Calculated properties

r2SCAN gives PdV$_2$S$_4$ (palladium vanadium sulfide) (#12) a volume per atom of 17 Å3/atom.
vdW-DF-cx gives ThNI (thorium nitride iodide) (#62) a volume per atom of 26 Å3/atom.
r2SCAN+U+rVV10 gives Co3O2(TeO3) (P-1) a volume per atom of 12 Å3/atom.
r2SCAN+rVV10 predicts that Y2ZnNiSe5 (Cm) has a volume per atom of 25 Å3/atom.
r2SCAN+rVV10 gives CuAlSnF$_7$ (copper aluminum tin fluoride) (#1) a volume per atom of 12 Å3/atom.
r2SCAN+rVV10 predicts that Mn$_5$AgAs$_2$ (manganese silver arsenide) (#129) has a volume per atom of 16 Å3/atom.
r2SCAN predicts that Co$_3$Pd$_4$B$_3$ (cobalt palladium boride) (#186) has a volume per atom of 11 Å3/atom.
r2SCAN predicts that Zn$_2$SiO$_4$ (zinc orthosilicate) (#139) (ISPIN = 1) has a volume per atom of 9 Å3/atom. In the lab, Zn2SiO4 (R-3) shows a volume of 12.42 Å³/atom (diffraction).
r2SCAN gives V5Si3 (Pnma) a volume per atom of 13 Å3/atom. In the lab, V5Si3 (I4/mcm) shows a volume of 13.21 Å³/atom (diffraction).
r2SCAN predicts that MoRh$_8$ intermetallic (#139) has a volume per atom of 14 Å3/atom.
r2SCAN gives MnBe$_2$ intermetallic (#227) a volume per atom of 9 Å3/atom.
r2SCAN gives Li$_3$Be$_2$(PO$_4$)F$_4$ (#82) (ISPIN = 1) a volume per atom of 10 Å3/atom.
r2SCAN+rVV10 gives WTe$_2$ (tungsten(IV) telluride) (#157) a volume per atom of 26 Å3/atom.
r2SCAN gives Ni$_2$Th$_7$N$_5$ (nickel thorium nitride) (#65) a volume per atom of 18 Å3/atom.
r2SCAN predicts that RuAl2Si (Cmcm) has a volume per atom of 15 Å3/atom.
r2SCAN predicts that gamma2-Mn5Al8 (R3m) has a volume per atom of 14 Å3/atom.
r2SCAN gives hexagonal YFO (#185) a volume per atom of 12 Å3/atom. Experiment gives YFeO3 (Pnma) a volume of 11.19 Å³/atom (diffraction).
r2SCAN gives Pt$_3$Sb (platinum antimonide) (#139) a volume per atom of 17 Å3/atom.
r2SCAN+rVV10 predicts that Mn$_5$PtAs$_2$ (manganese platinum arsenide) (#25) has a volume per atom of 15 Å3/atom.
r2SCAN gives LaMg$_2$H$_7$ (lanthanum magnesium hydride) (#92) a volume per atom of 10 Å3/atom.
r2SCAN predicts that ZrMoGa$_3$ intermetallic (#51) has a volume per atom of 17 Å3/atom.
r2SCAN gives Ti$_2$Fe$_2$Co$_2$SnGe (#99) a volume per atom of 13 Å3/atom.
PBEsol gives K$_2$Cu$_4$Co$_2$S$_5$ (potassium copper cobalt sulfide) (#139) a volume per atom of 17 Å3/atom.
r2SCAN predicts that Y2O2(CN2) (P-3m1) has a volume per atom of 14 Å3/atom.